DFT results

Experiment gives SrO (Fm-3m) a volume of 14.99 Å³/atom (diffraction). According to MACE-MPA-0+D3(BJ) (machine-learned potential), cubic SrO [#221] has a volume of 15.2 Å³ per atom.
At the optB86b-vdW level, rhombohedral Al4RhRu2 [#166] shows an energy of formation of -0.61 eV per atom.
According to rev-vdW-DF2, orthorhombic Br [#64] has a computed band gap of 1.20 eV.
At the PET-OMat-S (machine-learned potential) level, tetragonal NiNa2H4 [#139] shows a shear modulus (Hill average) of 29.12 GPa, a Young's modulus (Hill average) of 70.20 GPa, an elastic constant C11 of 96.29 GPa, an elastic constant C12 of 19.94 GPa, an elastic constant C13 of 22.24 GPa and an elastic constant C33 of 50.51 GPa.